{"formula": "NiCoO2", "sg": "R-3m", "case": "substitutional Fe impurity at the Ni site (FeNi), 1 in 7", "xc": "GGA-PBE", "D(E) averaged from about 0.4 eV below to about 0.4 eV above E_F [states/eV per atom]": 0.720, "spin polarization near E_F [%]": -57.67, "net spin magnetic moment per cell [μ_B]": 3.571, "maximum local spin moment [μ_B]": 3.672}
{"formula": "BN", "sg": "P-6m2", "case": "nanosheet, 3 layers", "experiment": "BN (hexagonal (layered), P63/mmc): smallest direct gap 6.42 eV (film, 300 K, photocurrent excitation spectroscopy)", "xc": "rev-vdW-DF2", "calculated direct band gap [eV]": 4.530}
{"formula": "Hf2TiC3", "sg": "P2/m", "case": "V substituting for Ti, 1 in 4", "xc": "r²SCAN", "ΔE_sub [eV]": 1.36}
{"formula": "MoP", "sg": "P-6m2", "case": "(11-20)-oriented surface, 6.4 Å film", "xc": "GGA-PBE", "vacuum work function [eV]": 4.56}
{"formula": "Zn2CdMgO4", "sg": "Amm2", "xc": "LDA", "V/N [Å^3/atom]": 13.0}
{"formula": "Al2GaP3", "sg": "P3m1", "case": "neutral P-on-Ga antisite defect (PGa), 24-atom cell, from the pure elements", "xc": "SevenNet-0+D3(BJ) (machine-learned potential)", "formation enthalpy [eV]": 1.32}
{"formula": "ZrHfS4", "sg": "C2/m", "case": "nanosheet, 1 layer", "xc": "HSE06@PBE", "CBM depth below vacuum [eV]": 4.76}
{"formula": "TaSiC2", "sg": "R3m", "case": "(11-20)-oriented surface, 8.0 Å film", "xc": "GGA-PBEsol", "D(E) averaged from about 0.2 eV below to about 0.2 eV above E_F [states/eV per atom]": 0.238}
{"formula": "chalcopyrite CdGeAs2", "sg": "I-42d", "case": "(110) surface, 8.4 Å film", "experiment": "bulk CdGeAs2 (chalcopyrite, I-42d): band gap 0.53 eV (298 K)", "xc": "HSE06+D3(BJ)", "calculated bandgap energy [eV]": 1.15}
{"formula": "CaCd2As2", "sg": "P-3m1", "case": "(11-20) surface, 8.9 Å film", "xc": "MS2", "ionization energy [eV]": 4.36}
{"formula": "hexagonal graphite (C)", "case": "nanosheet, 3 layers", "xc": "r2SCAN+rVV10", "mean NN distance [Å]": 1.419, "vertical height h between the lowest and highest atoms [Å]": 6.742, "average layer spacing d_avg [Å]": 3.371}
{"formula": "Al2SnO4", "sg": "Ama2", "xc": "GGA-PBEsol", "density [g/cm³]": 4.020, "mean NN distance [Å]": 1.812, "a-axis length [Å]": 8.324, "length of lattice vector b [Å]": 9.338, "c-axis length [Å]": 5.031, "avg. distance from Sn to its 3 NNs [Å]": 2.215}
{"formula": "Sc2Ge2S5", "sg": "P-3m1", "case": "nanosheet, 2 layers", "xc": "LDA", "CBM depth below vacuum [eV]": 5.27}
{"formula": "AlSc3", "sg": "P63/mmc", "case": "substitutional Y impurity at the Sc site (YSc), 8.33% Y", "xc": "r²SCAN", "D(E) averaged from about 0.4 eV below to about 0.4 eV above E_F [states/eV per atom]": 1.224}
{"formula": "ZrAl3-type Pd3Tl", "sg": "I4/mmm", "case": "neutral H interstitial, 32-atom cell, Pd-rich", "xc": "r2SCAN+D3(BJ)-ATM", "remark": "doubtful: it includes the strain energy of another functional's geometry", "formation enthalpy [eV]": -0.41}
{"formula": "In3GaSe3S", "sg": "Pm", "xc": "PBE+D3(BJ)", "calculated bandgap energy [eV]": 0.47}